Calculated properties

Q: What does DFT (PBEsol) give for NiCu3 in No. 166 (under biaxial strain of +2% in the (0001) plane, other dimensions fixed)?
A: The nearest-neighbor distance averaged over all atoms is 2.509 Å, the shortest Ni–neighbor distance in the first coordination shell is 2.497 Å and the longest Ni–X distance (X = first-shell neighbor) is 2.545 Å.

Q: What does DFT (r2SCAN) give for AlTaO4 (aluminum tantalate) in No. 141?
A: The E_form is -3.11 eV per atom.

Q: What does DFT (PBE) give for Cd5ZnS6 in No. 156 (+1% isotropic strain within the (0001) plane)?
A: The energy difference ΔE with respect to the unstrained lattice is 1.354 meV/atom and the mean biaxial stress (tension positive) is 0.863 GPa.

Q: What does GFN1-xTB (tight binding) give for B20 CoSi in P213 (remark: without LO-TO splitting)?
A: The highest Γ-point phonon frequency is 411 cm-1.
Experiment gives it a highest zone-centre phonon of 420 cm⁻¹ (single crystal, infrared reflectivity).

Task: estimate the DFT-LDA result for ordered Sn0.5Ge0.5Se2 in No. 164.
Answer: volume per atom 22.9 Å³ per atom

Q: What does DFT (PBE) give for ψ-Au3In2 (-2.4% isotropic strain within the (0001) plane)?
A: The volume per atom is 21.6 Å³ per atom.

Q: What does PET-MAD-S 1.6 (machine-learned potential) give for Pd5InAs in No. 123 (-3% isotropic strain within the (001) plane)?
A: The energy difference ΔE with respect to the unstrained lattice is 21.11 meV/atom and the mean biaxial stress (tension positive) is -7.441 GPa.

Q: What does DFT (PBEsol) give for rock-salt titanium carbide in No. 225 (P = 12 GPa)?
A: The a-axis lattice constant is 4.235 Å, the ρ_calc is 5.235 g/cm^3, the nearest-neighbor distance averaged over all atoms is 2.118 Å, the shortest C–neighbor distance in the first coordination shell is 2.118 Å, the longest C–X distance (X = first-shell neighbor) is 2.118 Å and the relative change in volume ΔV/V_0 is -4.078 %.
In experiments on TiC (Fm-3m) at ambient pressure, a = 4.32 Å. In experiments on TiC (cubic, Fm-3m) at ambient pressure, the density is 4.9 g/cm³.

Q: What does WC+SOC give for LiAuCl2 in No. 156?
A: The m_e* is 0.34 m_e.

Q: What does DFT (r2SCAN) give for PdPt3SiGe3 in No. 6 (+0.8% isotropic strain within the (010) plane)?
A: The average DOS within approximately ±0.2 eV of the Fermi level is 0.234 states/eV per atom.

Q: What does DFT (PBEsol) give for In2Al2PSb3 in No. 25?
A: The E_form is -0.13 eV per atom.

Task: estimate the rSCAN result for ScSi2TaO8 in No. 119 (under biaxial strain of +1.5% in the (110) plane, other dimensions fixed) (remark: doubtful).
Answer: m_e* 1.75 m_e

Task: estimate the MS2 result for wurtzite Si0.5Ge0.5 in No. 186.
Answer: volume per atom 21.4 Å³ per atom

Q: What does GFN1-xTB (tight binding) give for TiO2 (titanium dioxide) in No. 181 (-3% isotropic strain within the (0001) plane)?
A: The volume per atom is 16.5 Å³ per atom.
Experiment gives unstrained TiO2 (P42/mnm) a volume of 10.41 Å³/atom (diffraction).

Task: estimate the DFT (PBEsol) result for Si4CGe3 in No. 38 (-3% [100] uniaxial strain).
Answer: longest Ge–X distance (X = first-shell neighbor) 2.447 Å

Task: estimate the PBE+D3(BJ) result for HfZrS2Se2 in Pm (+0.8% uniaxial strain along [010]).
Answer: energy difference ΔE with respect to the unstrained lattice 0.521 meV/atom and uniaxial stress (tension positive) 0.964 GPa

Task: estimate the DFT (PBE) result for MgZnSSe in P3m1 (+2.4% biaxial strain in the (0001) plane).
Answer: orientationally averaged effective hole mass (harmonic average) 0.379 m_e, energy difference ΔE with respect to the unstrained lattice 8.468 meV/atom and mean biaxial stress (tension positive) 2.193 GPa

Task: estimate the PET-OMat-S (machine-learned potential) result for TaWRu2 in No. 47.
Answer: minimum optical phonon frequency ω_min at the Γ point (imaginary modes negative) 62.80 cm-1

Q: What does HSEsol give for Ge5SnN8 in Pm?
A: The calculated energy band gap is 2.63 eV.

Q: What does RPBE give for Mg4TeSe3 in R3m?
A: The m_e* is 0.20 m_e.

Q: What does GFN1-xTB (tight binding) give for hcp ruthenium in No. 194 ([0001], [1-100] shear strain component = +3.38%)?
A: The minimum optical phonon frequency ω_min at the Γ point (imaginary modes negative) is 150.5 cm-1.

Q: What does DFT (PBE) give for NiPd in No. 187 (remark: doubtful)?
A: The ⟨v_F⟩ is 2.025 10⁵ m/s.

Task: estimate the DFT-LDA result for ordered In0.5Al1.5O3 in No. 148 (R-3 site ordering, fraction of unlike pairs = 50%) (remark: doubtful: it includes the strain energy of another functional's geometry).
Answer: relative energy taking the R3 atomic ordering with 50% unlike-species pairs as zero 29.50 meV/atom

Task: estimate the DFT (r2SCAN) result for Nb4C3N in Pm-3m (remark: doubtful).
Answer: average DOS within approximately ±0.2 eV of the Fermi level 0.378 states/eV per atom

Q: What does PBE+D3(BJ) give for HfZrVTe6 in No. 156?
A: The a-axis lattice constant is 3.790 Å, the unit cell dimension c is 19.27 Å, the ρ_calc is 7.526 g/cm^3 and the nearest-neighbor distance averaged over all atoms is 2.814 Å.

Task: estimate the RPBE result for FeSi (iron monosilicide) in No. 198 (lattice fixed to that of RuSi).
Answer: net magnetization 0.53 μB per atom
In experiments on unstrained FeSi (phase not stated), the saturation moment per atom is 0.1 μB (5 K, disordered alloy, per Fe atom, magnetisation measurements).

Task: estimate the Stillinger-Weber (force field) result for 8H-ZnS in P63mc.
Answer: volume per atom 19.7 Å³ per atom
In experiments on ZnS (P63mc), the volume is 19.71 Å³/atom (8-layer polytype, diffraction).

Q: What does PET-OMAD-S+D3(BJ) (machine-learned potential) give for wurtzite cadmium sulfide?
A: The Voigt–Reuss–Hill shear modulus is 15.01 GPa, the Hill-averaged Young's modulus is 41.81 GPa, the elastic stiffness c11 is 85.61 GPa, the elastic stiffness c12 is 58.35 GPa, the elastic stiffness c13 is 49.10 GPa and the elastic stiffness c33 is 97.99 GPa.
Experimentally, it has a shear modulus of 15 GPa (hexagonal, polycrystal, 293 K), a Young's modulus of 45 GPa, a C11 of 87 GPa (hexagonal, single crystal, 298 K), a C12 of 52.08 GPa (B4 (α-ZnS type), 300 K), a C13 of 47.9 GPa and a C33 of 91.83 GPa (B4 (α-ZnS type), 300 K).

Q: What does r²SCAN+D3(BJ) give for Mg2HfSiO6 in No. 146?
A: The calculated energy band gap is 5.70 eV.

Q: What does DFT (r2SCAN) give for sulvanite-type copper tantalum sulfide?
A: The E_form is -0.73 eV per atom.

Task: estimate the DFT (r2SCAN) result for Ga4Al3As7 in No. 8 (Cm site ordering, fraction of unlike pairs = 43%).
Answer: volume per atom 22.8 Å³ per atom

Q: What does PET-OMAD-S (machine-learned potential) give for In3Ga2AlP6 in No. 8 (under biaxial strain of +2.25% in the (001) plane, other dimensions fixed)?
A: The energy difference ΔE with respect to the unstrained lattice is 11.00 meV/atom and the mean biaxial stress (tension positive) is 3.283 GPa.